{"compound": "monoclinic Ga2GeO5", "space_group": "C2/m", "system": "compare: mixture", "method": "LDA", "volume V calculated within the local density approximation (LDA) [Å³ per atom]": 11.33, "LDA-calculated formation enthalpy ΔHf at 0 K [eV per atom]": -2.089}
{"compound": "cubic Hf-Zr compound HfZr3", "space_group": "Pm-3m", "system": "compare: mixture", "method": "LDA", "volume V calculated within the local density approximation (LDA) [Å³ per atom]": 21.35, "LDA-calculated formation enthalpy ΔHf at 0 K [eV per atom]": 0.049}
{"compound": "TiSiS", "space_group": "P4/nmm", "system": "compare: mixture", "method": "LDA", "volume V calculated within the local density approximation (LDA) [Å³ per atom]": 14.10, "LDA-calculated formation enthalpy ΔHf at 0 K [eV per atom]": -1.134}
{"compound": "monoclinic Co2CrO6 (cobalt chromium oxide)", "space_group": "C2/m", "system": "compare: mixture", "method": "LDA", "volume V calculated within the local density approximation (LDA) [Å³ per atom]": 8.84, "LDA-calculated formation enthalpy ΔHf at 0 K [eV per atom]": -1.606, "largest atomic magnetic moment in the local density approximation [μB]": 1.09}
{"compound": "hexagonal Sr-In compound SrIn3", "space_group": "P6_3/mmc", "system": "compare: mixture", "method": "LDA", "volume V calculated within the local density approximation (LDA) [Å³ per atom]": 26.19, "LDA-calculated formation enthalpy ΔHf at 0 K [eV per atom]": -0.405}
{"compound": "MgPt", "space_group": "P213", "system": "compare: structure", "method": "LDA", "volume V calculated within the local density approximation (LDA) [Å³ per atom]": 15.39, "LDA-calculated formation enthalpy ΔHf at 0 K [eV per atom]": -0.701, "expt.": "formation enthalpy = -157 kJ/mol (give or take 0.022, at 298 K, by solution calorimetry)"}
{"compound": "AlZr2C MAX phase", "system": "compare: mixture", "method": "LDA", "volume V calculated within the local density approximation (LDA) [Å³ per atom]": 16.66, "LDA-calculated formation enthalpy ΔHf at 0 K [eV per atom]": -0.703}
{"compound": "monoclinic Cu2Li3SbO6", "space_group": "C2/c", "system": "compare: mixture", "method": "LDA", "volume V calculated within the local density approximation (LDA) [Å³ per atom]": 9.26, "LDA-calculated formation enthalpy ΔHf at 0 K [eV per atom]": -1.642, "largest atomic magnetic moment in the local density approximation [μB]": 0.00}
{"compound": "orthorhombic PbP2O7", "space_group": "P2_12_12_1", "system": "compare: mixture", "method": "LDA", "volume V calculated within the local density approximation (LDA) [Å³ per atom]": 13.62, "LDA-calculated formation enthalpy ΔHf at 0 K [eV per atom]": -2.034}
{"compound": "cubic Fe-Ru-Al compound Fe2RuAl", "space_group": "F-43m", "system": "compare: mixture", "method": "LDA", "volume V calculated within the local density approximation (LDA) [Å³ per atom]": 11.62, "LDA-calculated formation enthalpy ΔHf at 0 K [eV per atom]": -0.120, "largest atomic magnetic moment in the local density approximation [μB]": 2.28}
{"compound": "triclinic Si8BAs", "space_group": "P1", "system": "compare: mixture", "method": "LDA", "volume V calculated within the local density approximation (LDA) [Å³ per atom]": 18.07, "LDA-calculated formation enthalpy ΔHf at 0 K [eV per atom]": -0.004}
{"compound": "orthorhombic Mg-Cu-Sn compound Mg3Cu2Sn3", "space_group": "Imm2", "system": "compare: mixture", "method": "LDA", "volume V calculated within the local density approximation (LDA) [Å³ per atom]": 20.50, "LDA-calculated formation enthalpy ΔHf at 0 K [eV per atom]": -0.144}